Task: estimate the r²SCAN result for Y2Ir3Ge (space group P63/mmc).
Answer: shear modulus of elasticity 80.2 GPa, E 209 GPa, lateral contraction ratio ν 0.31, D_calc 12.9 g/cc, bulk modulus under hydrostatic loading 180 GPa and universal anisotropy index A^U 0.52

In the lab, Ge2Se3 (amorphous) shows a shear modulus of 8.86 GPa (glass, listed for glass transition range) and a Poisson's ratio of 0.258 (glass).
Q: What does r2SCAN+rVV10 give for Ge2Se3 (space group R-3m)?
A: The shear modulus of elasticity is 12.6 GPa, the E is 34.2 GPa, the lateral contraction ratio ν is 0.36, the D_calc is 5.74 g/cc, the bulk modulus under hydrostatic loading is 36.2 GPa and the universal anisotropy index A^U is 4.9.

Task: estimate the r²SCAN result for Cu5Au4Zn (space group C2/m).
Answer: shear modulus of elasticity 36.2 GPa, E 101 GPa, lateral contraction ratio ν 0.39, D_calc 13.7 g/cc, bulk modulus under hydrostatic loading 154 GPa and universal anisotropy index A^U 1.2

Q: What does r²SCAN give for BaIr8P4 (space group I4/m)?
A: The shear modulus of elasticity is 86.6 GPa, the E is 230 GPa, the lateral contraction ratio ν is 0.33, the D_calc is 14 g/cc, the bulk modulus under hydrostatic loading is 222 GPa and the universal anisotropy index A^U is 0.56.

Q: What does r²SCAN give for Pr2Pd2Pb (space group P4/mbm)?
A: The shear modulus of elasticity is 28.9 GPa, the E is 77.3 GPa, the lateral contraction ratio ν is 0.34, the D_calc is 9.45 g/cc, the bulk modulus under hydrostatic loading is 80.4 GPa and the universal anisotropy index A^U is 0.19.

Q: What does r²SCAN give for GdCoSi3 (space group I4mm)?
A: The shear modulus of elasticity is 78.9 GPa, the E is 197 GPa, the lateral contraction ratio ν is 0.25, the D_calc is 6.39 g/cc, the bulk modulus under hydrostatic loading is 129 GPa and the universal anisotropy index A^U is 0.02.

Task: estimate the r2SCAN+rVV10 result for YbAgBi (space group P63mc).
Answer: shear modulus of elasticity 24.1 GPa, E 63.4 GPa, lateral contraction ratio ν 0.31, D_calc 10.7 g/cc, bulk modulus under hydrostatic loading 54.9 GPa and universal anisotropy index A^U 0.79

Task: estimate the r2SCAN+U+rVV10 result for Rb2NiCl6 (space group Fm-3m).
Answer: shear modulus of elasticity 10.8 GPa, E 27.5 GPa, lateral contraction ratio ν 0.27, D_calc 3.26 g/cc, bulk modulus under hydrostatic loading 19.7 GPa and universal anisotropy index A^U 0.44

Q: What does r2SCAN+U give for K4Mg3VF12 (space group Im-3m)?
A: The shear modulus of elasticity is 47.3 GPa, the E is 118 GPa, the lateral contraction ratio ν is 0.25, the D_calc is 3.25 g/cc, the bulk modulus under hydrostatic loading is 77.9 GPa and the universal anisotropy index A^U is 0.14.

Q: What does r²SCAN give for Ta4NbGeB2 (space group I4/mcm)?
A: The shear modulus of elasticity is 165 GPa, the E is 405 GPa, the lateral contraction ratio ν is 0.22, the D_calc is 13.3 g/cc, the bulk modulus under hydrostatic loading is 245 GPa and the universal anisotropy index A^U is 0.04.

Task: estimate the r²SCAN result for CsPdH2 (space group Cmcm).
Answer: shear modulus of elasticity 6.5 GPa, E 17.7 GPa, lateral contraction ratio ν 0.36, D_calc 4.50 g/cc, bulk modulus under hydrostatic loading 19.0 GPa and universal anisotropy index A^U 13

Task: estimate the r²SCAN result for Hf5P6 (space group C2/m).
Answer: shear modulus of elasticity 80.5 GPa, E 196 GPa, lateral contraction ratio ν 0.21, D_calc 8.47 g/cc, bulk modulus under hydrostatic loading 114 GPa and universal anisotropy index A^U 0.62

Q: What does r²SCAN give for PdAu6Sn (space group P-6m2)?
A: The shear modulus of elasticity is 19.7 GPa, the E is 56.5 GPa, the lateral contraction ratio ν is 0.43, the D_calc is 16.4 g/cc, the bulk modulus under hydrostatic loading is 138 GPa and the universal anisotropy index A^U is 0.28.

Q: What does r²SCAN give for Mg2PdGa (space group P63/mmc)?
A: The shear modulus of elasticity is 43.9 GPa, the E is 111 GPa, the lateral contraction ratio ν is 0.27, the D_calc is 5.20 g/cc, the bulk modulus under hydrostatic loading is 77.4 GPa and the universal anisotropy index A^U is 0.18.

Q: What does r²SCAN give for LaYCu2Ge2 (space group P-3m1)?
A: The shear modulus of elasticity is 56.7 GPa, the E is 141 GPa, the lateral contraction ratio ν is 0.24, the D_calc is 6.75 g/cc, the bulk modulus under hydrostatic loading is 87.7 GPa and the universal anisotropy index A^U is 0.39.

Q: What does r²SCAN give for skutterudite NdPt4Ge12?
A: The shear modulus of elasticity is 21.8 GPa, the E is 61.6 GPa, the lateral contraction ratio ν is 0.41, the D_calc is 9.23 g/cc, the bulk modulus under hydrostatic loading is 119 GPa and the universal anisotropy index A^U is 1.5.

Q: What does r²SCAN give for Ti6ZnBi2 (space group P-62m)?
A: The shear modulus of elasticity is 52.6 GPa, the E is 135 GPa, the lateral contraction ratio ν is 0.28, the D_calc is 7.55 g/cc, the bulk modulus under hydrostatic loading is 103 GPa and the universal anisotropy index A^U is 0.16.

Task: estimate the r²SCAN result for Mg3ZnO4 (space group Cmmm).
Answer: shear modulus of elasticity 114 GPa, E 281 GPa, lateral contraction ratio ν 0.23, D_calc 4.47 g/cc, bulk modulus under hydrostatic loading 173 GPa and universal anisotropy index A^U 0.30

Task: estimate the r²SCAN result for Mg5Ni4Ag (space group P4/mmm).
Answer: shear modulus of elasticity 46.6 GPa, E 119 GPa, lateral contraction ratio ν 0.28, D_calc 5.28 g/cc, bulk modulus under hydrostatic loading 88.7 GPa and universal anisotropy index A^U 1.3

Task: estimate the r2SCAN+rVV10 result for Y6Sb2Te3S (space group C2/m).
Answer: shear modulus of elasticity 39.7 GPa, E 99.6 GPa, lateral contraction ratio ν 0.26, D_calc 5.91 g/cc, bulk modulus under hydrostatic loading 67.9 GPa and universal anisotropy index A^U 1.3

Experimentally, Co3(PO4)2 (P21/c) has a density of 3.8 g/cm³ (monoclinic) and a bulk modulus of 75 GPa (farringtonite-type monoclinic, 300 K, high-pressure powder XRD).
Q: What does r2SCAN+U give for sarcopside-type Co3(PO4)2 (space group P21/c)?
A: The shear modulus of elasticity is 48.4 GPa, the E is 126 GPa, the lateral contraction ratio ν is 0.30, the D_calc is 4.18 g/cc, the bulk modulus under hydrostatic loading is 99.8 GPa and the universal anisotropy index A^U is 0.55.

Q: What does r²SCAN give for Li4Ba2SrAs4 (space group Immm)?
A: The shear modulus of elasticity is 31.5 GPa, the E is 75.4 GPa, the lateral contraction ratio ν is 0.20, the D_calc is 4.49 g/cc, the bulk modulus under hydrostatic loading is 41.1 GPa and the universal anisotropy index A^U is 0.19.

Q: What does r²SCAN give for LaIr12B6 (space group R-3m)?
A: The shear modulus of elasticity is 79.7 GPa, the E is 219 GPa, the lateral contraction ratio ν is 0.37, the D_calc is 16.9 g/cc, the bulk modulus under hydrostatic loading is 289 GPa and the universal anisotropy index A^U is 1.8.

Task: estimate the r²SCAN result for Ca2MgPd4P3 (space group P-4m2).
Answer: shear modulus of elasticity 34.9 GPa, E 94.3 GPa, lateral contraction ratio ν 0.35, D_calc 5.90 g/cc, bulk modulus under hydrostatic loading 105 GPa and universal anisotropy index A^U 0.13

Task: estimate the r²SCAN result for BaRhSn (space group P213).
Answer: shear modulus of elasticity 8.5 GPa, E 24.2 GPa, lateral contraction ratio ν 0.42, D_calc 6.63 g/cc, bulk modulus under hydrostatic loading 50.0 GPa and universal anisotropy index A^U 0.00

Q: What does r2SCAN+rVV10 give for NaNbO(SeO3)2 (space group Cmc21)?
A: The shear modulus of elasticity is 33.8 GPa, the E is 79.4 GPa, the lateral contraction ratio ν is 0.17, the D_calc is 4.25 g/cc, the bulk modulus under hydrostatic loading is 37.1 GPa and the universal anisotropy index A^U is 1.5.

Task: estimate the r2SCAN+rVV10 result for La3Se2S (space group Immm).
Answer: shear modulus of elasticity 36.8 GPa, E 95.5 GPa, lateral contraction ratio ν 0.30, D_calc 6.19 g/cc, bulk modulus under hydrostatic loading 79.2 GPa and universal anisotropy index A^U 3.3

Task: estimate the r²SCAN result for Mg6Ge2Si (space group Immm).
Answer: shear modulus of elasticity 50.1 GPa, E 116 GPa, lateral contraction ratio ν 0.16, D_calc 2.75 g/cc, bulk modulus under hydrostatic loading 56.6 GPa and universal anisotropy index A^U 0.00

Q: What does r²SCAN give for PdCu5Au2 (space group I4/mmm)?
A: The shear modulus of elasticity is 56.2 GPa, the E is 152 GPa, the lateral contraction ratio ν is 0.35, the D_calc is 12.6 g/cc, the bulk modulus under hydrostatic loading is 166 GPa and the universal anisotropy index A^U is 1.0.

Task: estimate the r2SCAN+rVV10 result for C14H6CoKN2O8 (space group I41/a).
Answer: shear modulus of elasticity 8.2 GPa, E 21.9 GPa, lateral contraction ratio ν 0.34, D_calc 2.15 g/cc, bulk modulus under hydrostatic loading 23.1 GPa and universal anisotropy index A^U 0.82

Task: estimate the r²SCAN result for Zr3NbIn2 (space group Cmmm).
Answer: shear modulus of elasticity 38.3 GPa, E 103 GPa, lateral contraction ratio ν 0.34, D_calc 7.66 g/cc, bulk modulus under hydrostatic loading 110 GPa and universal anisotropy index A^U 2.6

Task: estimate the r²SCAN result for Ba5GeSi2 (space group I4/mcm).
Answer: shear modulus of elasticity 15.5 GPa, E 38.7 GPa, lateral contraction ratio ν 0.25, D_calc 4.49 g/cc, bulk modulus under hydrostatic loading 25.7 GPa and universal anisotropy index A^U 0.19